DFT results

crystal	theory	atomic volume [Å3/atom]	experimental value
B4 magnesium monosulfide	DFT-HSE06	22.7	MgS (Fm-3m): volume = 17.61 Å³/atom (diffraction)